Calculated properties

PBE gives a nanosheet of NbSSe (remark: doubtful) a work function of 5.86 eV.
PBEsol gives NiCu3 [P4/mmm, No. 123] a density of states within about 0.2 eV of the Fermi level of 0.562 states/eV per atom and a mean Fermi velocity of 4.987 10⁵ m/s.
PBE predicts that Ti2W2NiCu3 [I4mm, No. 107] has an energy of formation of 0.08 eV/atom.
MACE-MPA-0+D3(BJ) (machine-learned potential) gives w-aluminum nitride (+1.5% [11-20] uniaxial strain) an energy relative to the unstrained cell of 2.130 meV/atom and a uniaxial stress, positive in tension of 4.349 GPa.
PBE predicts that beta-nickel monoaluminide has a density of states within about 0.2 eV of the Fermi level of 0.427 states/eV per atom, a mean Fermi velocity of 7.217 10⁵ m/s, a shear modulus (Hill average) of 70.98 GPa, a Young's modulus (Hill average) of 185.6 GPa, an elastic constant C11 of 204.7 GPa and an elastic constant C12 of 138.6 GPa. Experimentally, it has a shear modulus of 71.5 GPa (polycrystal, 295 K), a Young's modulus of 206 GPa (B2), a C11 of 212 GPa (B2, single crystal, 298 K) and a C12 of 143 GPa (B2, single crystal, 298 K).
PBEsol gives Hg4SSe3 [P3m1, No. 156] a volume of 28.0 Å³/atom.
r²SCAN gives Ta2WMoC4 [Amm2, No. 38] (+1.5% equibiaxial strain in (010)) a volume of 11.2 Å³/atom.
PBE gives GeSiO4 [P21] a lattice constant a of 5.049 Å, a lattice constant b of 8.540 Å, a lattice constant c of 5.154 Å, a density of 2.824 g/cm³ and a β of the conventional cell of 119.3 °.
MACE-MPA-0 (machine-learned potential) predicts that InGaAlN3 [Cm] has a shear modulus (Hill average) of 85.51 GPa, a Young's modulus (Hill average) of 217.9 GPa, a Poisson's ratio (Hill average) of 0.274, a Vickers hardness (empirical estimate) of 12.91 GPa, a longitudinal speed of sound in a polycrystal of 7.004 km/s and a transverse speed of sound in a polycrystal of 3.905 km/s.
vdW-DF-cx gives WMoN2Cl2 [P-6m2, No. 187] an energy of formation of -0.28 eV/atom.
PBEsol gives Zn2SeTe [P3m1, No. 156] a volume of 25.2 Å³/atom.
PET-OMat-S (machine-learned potential) predicts that Zr2SiGe [Pmmm, No. 47] has a volume of 18.8 Å³/atom.
mBJ gives wurtzite GaAs [P63mc] (-1.5% biaxial strain in the (0001) plane) a calculated smallest direct gap of 1.508 eV. When unstrained GaAs (F-43m) is measured, the band gap is 1.42 eV (300 K).
r²SCAN gives Cd2HgS2Se [P3m1, No. 156] (+0.8% equibiaxial strain in (0001)) a calculated smallest direct gap of 0.399 eV.
HSE03 gives Ag3CuI4 [P-43m, No. 215] a calculated band gap of 2.22 eV.
PBE+D3(BJ) predicts that PbSnO2 [P2_1/m, No. 11] has a density of 7.854 g/cm³ and a mean distance to the nearest neighbour of 2.206 Å.